{"compound": "BaPt2Al", "space_group": "Pnma", "method": "r²SCAN", "formation enthalpy [eV/atom]": -0.86}
{"compound": "ordered Mg0.5Zn0.5Te", "space_group": "I-42d", "method": "r2SCAN+rVV10", "formation enthalpy [eV/atom]": -0.77}
{"compound": "PbCuAsO4", "space_group": "P-1", "method": "HSE06+D3", "formation enthalpy [eV/atom]": -1.13}
{"compound": "ScGeO", "space_group": "P4/nmm", "method": "r²SCAN", "formation enthalpy [eV/atom]": -2.25}
{"compound": "delafossite CuInO2", "space_group": "R-3m", "method": "r²SCAN", "formation enthalpy [eV/atom]": -1.33}
{"compound": "Zn2Ge3O8", "space_group": "P4_332", "method": "r²SCAN", "formation enthalpy [eV/atom]": -1.78}
{"compound": "Li2Pd3B", "space_group": "P4332", "method": "r²SCAN", "formation enthalpy [eV/atom]": -0.45}
{"compound": "dithallium tritelluride", "space_group": "C2/c", "experimental value": "formation enthalpy = -90.2 kJ/mol (at 298 K, by electromotive force measurements)", "method": "r²SCAN", "formation enthalpy [eV/atom]": -0.23}